Calculations on tetragonal ordered Ta0.5Nb0.5C (P4/mmm, tetragonal) with DFT (PBE) yield an a-axis lattice constant of 3.170 angstrom, a lattice parameter c of 4.476 angstrom, a ρ of 11.00 g/cm3 and an avg. NN distance rNN of 2.238 angstrom.
With DFT (PBEsol), we obtain for MAX-phase Ti2CGe (-0.75% uniaxial strain along [0001]) an a-axis lattice constant of 3.061 angstrom, a lattice parameter c of 12.79 angstrom, a ρ of 5.770 g/cm3, an avg. NN distance rNN of 2.257 angstrom, a minimum distance from Ti to its nearest neighbors of 2.106 angstrom and a longest Ti–X distance (X = first-shell neighbor) of 2.106 angstrom. As measured, unstrained Ti2CGe (MAX phase, P63/mmc) has a = 3.07, c = 12.93 Å. As measured, unstrained Ti2CGe (P63/mmc) has a density of 5.68 g/cm³ (theoretical density from lattice parameters).
With DFT (PBEsol), we obtain for Ca3Zn4As4 (Immm) (at 2.5 GPa) an a-axis lattice constant of 3.948 angstrom, a b lattice parameter of 8.099 angstrom, a lattice parameter c of 13.22 angstrom, a ρ of 5.353 g/cm3, an avg. NN distance rNN of 2.626 angstrom and a minimum distance from As to its nearest neighbors of 2.470 angstrom.
With DFT (PBE), we obtain for chalcopyrite AgAlTe2 (+1.5% biaxial strain in the (001) plane) an a-axis lattice constant of 6.505 angstrom, a lattice parameter c of 12.00 angstrom, a ρ of 5.101 g/cm3, an avg. NN distance rNN of 2.707 angstrom, a minimum distance from Te to its nearest neighbors of 2.666 angstrom and a longest Te–X distance (X = first-shell neighbor) of 2.830 angstrom. Experiment gives unstrained AgAlTe2 (chalcopyrite, I-42d) a = 6.309, c = 11.85 Å (298 K).
With DFT (r2SCAN), we obtain for trigonal Ti5NbN6 (P-3m1, trigonal) an a-axis lattice constant of 3.010 angstrom, a lattice parameter c of 14.88 angstrom, a ρ of 5.921 g/cm3 and an avg. NN distance rNN of 2.125 angstrom.
Calculations on hexagonal BiGaO3 (P63/mmc, hexagonal) (at 3 GPa) with DFT (PBEsol) yield an a-axis lattice constant of 3.558 angstrom, a ρ of 8.226 g/cm3, an avg. NN distance rNN of 2.005 angstrom and a Bi-site bond length averaged over the 6 nearest neighbours of 2.346 angstrom.
Calculations on orthorhombic ordered NaBiS1.5Se0.5 (Imm2, orthorhombic) with DFT (PBE) yield an a-axis lattice constant of 5.725 angstrom, a b lattice parameter of 5.795 angstrom, a lattice parameter c of 11.95 angstrom, a ρ of 5.354 g/cm3, an avg. NN distance rNN of 2.838 angstrom and a minimum distance from S to its nearest neighbors of 2.802 angstrom.
Calculations on Eu3Zn3Sb4 (I-43d) with PBE+U yield an a-axis lattice constant of 10.19 angstrom.
With DFT (PBE), we obtain for goethite (HFeO2) (Pnma) (spins ferromagnetic) an a-axis lattice constant of 9.935 angstrom, a b lattice parameter of 3.007 angstrom, a lattice parameter c of 4.642 angstrom, a ρ of 4.255 g/cm3 and an avg. NN distance rNN of 1.409 angstrom. Experimentally, HFeO2 (Pnma) has a = 9.951, b = 3.018, c = 4.598 Å (273 K, diffraction, on the paper's own axes). Experimentally, HFeO2 (goethite, Pnma) has a density of 4.37 g/cm³.
With PBE+D3(BJ), we obtain for hexagonal ScIn2P2As (P-6m2, hexagonal) (at 4.5 GPa) an a-axis lattice constant of 4.350 angstrom, a lattice parameter c of 8.907 angstrom, a ρ of 4.680 g/cm3, an avg. NN distance rNN of 2.512 angstrom, a minimum distance from P to its nearest neighbors of 2.512 angstrom and a longest P–X distance (X = first-shell neighbor) of 2.731 angstrom.
Calculations on triclinic Li2ZnTiH8 (P-1, triclinic) (at 5 GPa) with DFT (PBEsol) yield an a-axis lattice constant of 5.003 angstrom, a b lattice parameter of 5.417 angstrom, a lattice parameter c of 6.515 angstrom, a ρ of 2.700 g/cm3 and an avg. NN distance rNN of 1.761 angstrom.
With DFT (PBE), we obtain for trigonal PtNiTe2 (P-3m1, trigonal) an a-axis lattice constant of 4.163 angstrom, a lattice parameter c of 5.421 angstrom, a ρ of 10.39 g/cm3, an avg. NN distance rNN of 2.713 angstrom, a minimum distance from Te to its nearest neighbors of 2.716 angstrom and a longest Te–X distance (X = first-shell neighbor) of 2.804 angstrom.
Calculations on orthorhombic ordered SnS1.5Se0.5 (Imm2, orthorhombic) (+0.75% biaxial strain in the (001) plane) with DFT (r2SCAN) yield an a-axis lattice constant of 7.481 angstrom, a b lattice parameter of 7.582 angstrom, a lattice parameter c of 10.47 angstrom, a ρ of 4.613 g/cm3, an avg. NN distance rNN of 2.597 angstrom and a minimum distance from Sn to its nearest neighbors of 2.570 angstrom.
With DFT (PBE), we obtain for orthorhombic Mn6Pt5Cu (Pmmm, orthorhombic) (-0.8% biaxial strain in the (010) plane) an a-axis lattice constant of 2.890 angstrom, a b lattice parameter of 7.035 angstrom, a lattice parameter c of 8.695 angstrom, a ρ of 12.86 g/cm3, an avg. NN distance rNN of 2.686 angstrom and a minimum distance from Pt to its nearest neighbors of 2.673 angstrom.
Calculations on rhombohedral PbHg4SeTe4 (R3m, rhombohedral) with DFT (r2SCAN) yield an a-axis lattice constant of 4.604 angstrom, a lattice parameter c of 59.64 angstrom, a ρ of 7.276 g/cm3 and an avg. NN distance rNN of 2.827 angstrom.
With PBE+D3(BJ), we obtain for monoclinic ordered NbMoSe2.5Te1.5 (Pm, monoclinic) (+1.6% uniaxial strain along [001]) an a-axis lattice constant of 5.928 angstrom, a b lattice parameter of 3.413 angstrom, a lattice parameter c of 13.23 angstrom, a ρ of 7.165 g/cm3, an avg. NN distance rNN of 2.609 angstrom and a minimum distance from Mo to its nearest neighbors of 2.541 angstrom.
Calculations on Ga5AlN4P2 (P3m1) with DFT (PBE) yield an a-axis lattice constant of 3.413 angstrom, a lattice parameter c of 17.05 angstrom, a ρ of 4.764 g/cm3, an avg. NN distance rNN of 2.036 angstrom, a minimum distance from Ga to its nearest neighbors of 1.975 angstrom and a longest Ga–X distance (X = first-shell neighbor) of 2.238 angstrom.
With DFT (PBEsol), we obtain for rhombohedral Be2Zn3S3Se2 (R3m, rhombohedral) (-0.75% biaxial strain in the (0001) plane) an a-axis lattice constant of 3.692 angstrom, a lattice parameter c of 46.19 angstrom, a ρ of 4.279 g/cm3, an avg. NN distance rNN of 2.255 angstrom, a minimum distance from S to its nearest neighbors of 2.215 angstrom and a longest S–X distance (X = first-shell neighbor) of 2.317 angstrom.
With DFT (PBEsol), we obtain for rhombohedral InBN2 (R3m, rhombohedral) (at 1 GPa) an a-axis lattice constant of 3.042 angstrom, a lattice parameter c of 15.52 angstrom, a ρ of 6.152 g/cm3, an avg. NN distance rNN of 1.700 angstrom and a B-site bond length averaged over the 4 nearest neighbours of 1.737 angstrom.
Calculations on FePtPdNi (Cmmm) with DFT (PBE) yield an a-axis lattice constant of 7.500 angstrom, a b lattice parameter of 10.82 angstrom, a lattice parameter c of 2.700 angstrom, a ρ of 12.61 g/cm3 and an avg. NN distance rNN of 2.602 angstrom.
With DFT (PBE), we obtain for trigonal GaSc2N3 (P3m1, trigonal) an a-axis lattice constant of 3.456 angstrom, a lattice parameter c of 15.73 angstrom, a ρ of 4.117 g/cm3 and an avg. NN distance rNN of 2.036 angstrom.
With DFT (PBE), we obtain for tetragonal Ti4Co5Ni (P4/mmm, tetragonal) an a-axis lattice constant of 3.003 angstrom, a lattice parameter c of 14.11 angstrom, a ρ of 7.108 g/cm3 and an avg. NN distance rNN of 2.529 angstrom.
Calculations on monoclinic ordered TiTa0.5Nb0.5Si4 (Cm, monoclinic) (+1% uniaxial strain along [001]) with DFT (PBEsol) yield an a-axis lattice constant of 7.038 angstrom, a b lattice parameter of 7.146 angstrom, a lattice parameter c of 7.071 angstrom, a ρ of 5.737 g/cm3, an avg. NN distance rNN of 2.501 angstrom and a minimum distance from Si to its nearest neighbors of 2.411 angstrom.
With PBE+U, we obtain for cubic BaMn3Cr4O12 (Im-3, cubic) an a-axis lattice constant of 7.552 angstrom.
Calculations on a 2D form of ordered MoS1.5Se0.5 with DFT (PBEsol) yield an a-axis lattice constant of 3.171 angstrom, a b lattice parameter of 5.488 angstrom, an avg. NN distance rNN of 2.409 angstrom, a height difference Δz between the highest and lowest atoms of 3.272 angstrom, a minimum distance from Mo to its nearest neighbors of 2.384 angstrom and a longest Mo–X distance (X = first-shell neighbor) of 2.517 angstrom.
Calculations on WC-type NbN (P-6m2, hexagonal) (at 12 GPa) with DFT (r2SCAN) yield an a-axis lattice constant of 2.917 angstrom, a lattice parameter c of 2.849 angstrom, a ρ of 8.455 g/cm3, an avg. NN distance rNN of 2.206 angstrom, a minimum distance from N to its nearest neighbors of 2.206 angstrom and a longest N–X distance (X = first-shell neighbor) of 2.206 angstrom. Experiment gives NbN (P-6m2) at ambient pressure a = 2.94, c = 2.79 Å (diffraction). Experiment gives NbN (cubic, Fm-3m) at ambient pressure a density of 8.47 g/cm³ (298 K).
With DFT (PBEsol), we obtain for orthorhombic PdNi2 (Immm, orthorhombic) an a-axis lattice constant of 2.605 angstrom, a b lattice parameter of 3.523 angstrom, a lattice parameter c of 7.776 angstrom, a ρ of 10.42 g/cm3 and an avg. NN distance rNN of 2.513 angstrom.
Calculations on monoclinic YSc2N3 (C2/m, monoclinic) (C2/m order with 50% unlike pairs) with DFT (PBE) yield an a-axis lattice constant of 17.06 angstrom, a b lattice parameter of 3.286 angstrom, a lattice parameter c of 5.706 angstrom, a ρ of 4.865 g/cm3, an avg. NN distance rNN of 2.273 angstrom and a β angle of the conventional unit cell of 109.5 degrees.
Calculations on rhombohedral ordered GaTe0.5Se0.5 (R3m, rhombohedral) with PBE+D3(BJ) yield an a-axis lattice constant of 3.938 angstrom, a lattice parameter c of 24.30 angstrom, a ρ of 5.280 g/cm3, an avg. NN distance rNN of 2.512 angstrom, a minimum distance from Te to its nearest neighbors of 2.636 angstrom and a longest Te–X distance (X = first-shell neighbor) of 2.636 angstrom.
With DFT (PBEsol), we obtain for hexagonal HfW2MoN4 (P-6m2, hexagonal) an a-axis lattice constant of 2.873 angstrom, a lattice parameter c of 11.55 angstrom, a ρ of 14.04 g/cm3, an avg. NN distance rNN of 2.170 angstrom, a minimum distance from Hf to its nearest neighbors of 2.266 angstrom and a longest Hf–X distance (X = first-shell neighbor) of 2.266 angstrom.
Calculations on FeSi-type CoSi (at 12 GPa) with DFT (r2SCAN) yield an a-axis lattice constant of 4.320 angstrom, a ρ of 7.171 g/cm3, an avg. NN distance rNN of 2.265 angstrom, a minimum distance from Si to its nearest neighbors of 2.265 angstrom, a longest Si–X distance (X = first-shell neighbor) of 2.672 angstrom and a change in cell volume of -4.277 %. Experimentally, CoSi (B20 (FeSi type), P213) at ambient pressure has a = 4.438 Å. Experimentally, CoSi (P213) at ambient pressure has a density of 6.57 g/cm³.
With PBE+D3(BJ), we obtain for rhombohedral BiSbSeTe2 (R3m, rhombohedral) an a-axis lattice constant of 4.243 angstrom, a lattice parameter c of 29.39 angstrom, a ρ of 7.229 g/cm3, an avg. NN distance rNN of 3.017 angstrom, a minimum distance from Bi to its nearest neighbors of 3.044 angstrom and a longest Bi–X distance (X = first-shell neighbor) of 3.067 angstrom.